Computed values

Q: What does SevenNet-0 (machine-learned potential) give for defect chalcopyrite HgAl2S4 (at a pressure of 2 GPa)?
A: The V/N is 22 Å³ per atom.
When HgAl2S4 (I-4) at ambient pressure is measured, the volume is 22.07 Å³/atom (diffraction).

Task: estimate the PBEsol result for AuCu3Ge4 [No. 10] ([100] axis strained uniaxially by -3%).
Answer: V/N 16 Å³ per atom

Task: estimate the PBEsol result for Fe2AsBr [No. 187] (at a pressure of 5 GPa).
Answer: V/N 15 Å³ per atom

Task: estimate the PET-MAD-S 1.6 (machine-learned potential) result for Pb3Sn2S5 [No. 12].
Answer: V/N 26 Å³ per atom

Task: estimate the LDA result for Ga2B2N3P [Pmm2].
Answer: V/N 13 Å³ per atom

Q: What does PBEsol give for NbTi3Si4 [Pmmm] (+1.2% biaxial strain in the (001) plane)?
A: The V/N is 15 Å³ per atom.

Q: What does r2SCAN+D3(BJ) give for β-LiPb [No. 221]?
A: The V/N is 21 Å³ per atom.
Experiment gives it a volume of 21.84 Å³/atom (diffraction).

Task: estimate the SevenNet-l3i5 (machine-learned potential) result for CoCu [No. 10].
Answer: V/N 11 Å³ per atom

Task: estimate the PBE+D3(BJ) result for GaAl2P3 [No. 156].
Answer: V/N 20 Å³ per atom

Q: What does WC give for rock-salt ZrN [Fm-3m]?
A: The V/N is 12 Å³ per atom.
In the lab, it shows a volume of 11.99 Å³/atom (diffraction).

Task: estimate the MACE-MPA-0 (machine-learned potential) result for LaRhGe3 [No. 107] ((110) biaxial strain, ε = +1.2%).
Answer: V/N 21 Å³ per atom

Task: estimate the r2SCAN result for YCoGa5 [No. 123] (at a pressure of 6 GPa).
Answer: V/N 16 Å³ per atom

Q: What does PET-OMAD-S (machine-learned potential) give for SnSi3C2Ge2 [No. 6] (at a pressure of 5 GPa)?
A: The V/N is 15 Å³ per atom.

Task: estimate the PBE result for CuInAl4S8 [No. 160].
Answer: V/N 19 Å³ per atom

Q: What does MACE-MPA-0 (machine-learned potential) give for Co2GeSi [No. 123]?
A: The V/N is 11 Å³ per atom.

Q: What does PET-MAD-S 1.6 (machine-learned potential) give for CoPd3GeSi3 [Pm]?
A: The V/N is 14 Å³ per atom.

Q: What does LDA give for TeSO6 [R-3] (at 3 GPa)?
A: The V/N is 9 Å³ per atom.

Task: estimate the PBEsol result for CdS (cadmium sulfide) [No. 152].
Answer: V/N 22 Å³ per atom
Experiment gives CdS (F-43m) a volume of 24.81 Å³/atom (diffraction).

Q: What does PBEsol give for NiSi2 (nickel disilicide) [No. 225] ([001] axis strained uniaxially by -3%)?
A: The V/N is 13 Å³ per atom.
In experiments on unstrained NiSi2 (Fm-3m), the volume is 13.17 Å³/atom (diffraction).

Task: estimate the PBEsol result for MgZnO2 [No. 8] ((010) biaxial strain, ε = +1%).
Answer: V/N 12 Å³ per atom

Q: What does PBE+D3(BJ) give for AlBNP [P-6m2] (at 1 GPa)?
A: The V/N is 14 Å³ per atom.

Q: What does MACE-MPA-0 (machine-learned potential) give for Mn2Co2N [No. 65]?
A: The V/N is 11 Å³ per atom.

Task: estimate the PBE+U result for MgMn2V2O8 [Amm2].
Answer: V/N 13 Å³ per atom

Q: What does PBEsol give for CrW3C2N2 [No. 42] ((001) biaxial strain, ε = -1.2%)?
A: The V/N is 10 Å³ per atom.